## trigonal As2CaNi2Y [P-3m1]
PBEsol results
electron-phonon resistivity at 300 K: 18 μΩ·cm

## rhombohedral CoF6Pt [R-3]
HSE06 results
remark: without LO-TO splitting
highest-frequency Γ mode without LO–TO splitting: 629 cm-1

## trigonal MgO3Zn2 [P31m]
CAM-B3LYP results
computed smallest direct gap: 6.394 eV
observed: MgO3Zn2 (alloy, P63mc): band gap = 3.99 eV (film, optical transmission)

## LaIrAl3 [I4mm]
vdW-DF-C09 results
N(E) within ~0.2 eV of EF: 0.603 states/eV per atom

## TiPt2S5Se [P3m1]
rVV10 results
average volume per atom: 20 Å^3/atom

## tetragonal yttrium disilicide, +1.5% uniaxial deformation along [100]
HISS results
N(E) within ~0.2 eV of EF: 0.289 states/eV per atom
E(ε) − E(0): 0.617 meV per atom
applied uniaxial stress (σ > 0 for tension): 0.595 GPa

## hexagonal MgMoN2 [P63mc]
PBEsol results
ΔEf: -0.7 eV atom⁻¹

## trigonal SbSI (antimony sulfoiodide) [P3m1]
PBEsol+D3(BJ) results
computed Eg: 1.3 eV
observed: SbSI (phase not stated): band gap = 1.84 eV (indirect, microrods)

## tetragonal AlBeGaTe4 [I-4], -0.8% (001) biaxial strain
r²SCAN results
computed Eg: 1.3 eV

## tetragonal AlMoNbW [P4mm]
MACE-MPA-0 (machine-learned potential) results
remark: without LO-TO splitting
highest-frequency Γ mode without LO–TO splitting: 295 cm-1

## orthorhombic Ni2PdSc6Zn3 [Cmmm]
HSE06 results
computed Eg: 0.0 eV

## monoclinic Cl5F3Pd2 [Cm], -1.2% (001) biaxial strain
HSE06 results
computed smallest direct gap: 1.273 eV